{"compound": "beta-AgI", "experiment": "volume 34.03 Å³/atom (diffraction)", "method": "PBE0", "average volume per atom [Å3/atom]": 36.2}
{"compound": "Fe2P", "space_group": "P-62m", "method": "BLYP", "orientation-averaged shear modulus G [GPa]": 75.0, "effective isotropic Young modulus Y [GPa]": 198, "isotropic Poisson ratio ν": 0.321, "C11 [GPa]": 288, "C12 [GPa]": 130, "C13 [GPa]": 140}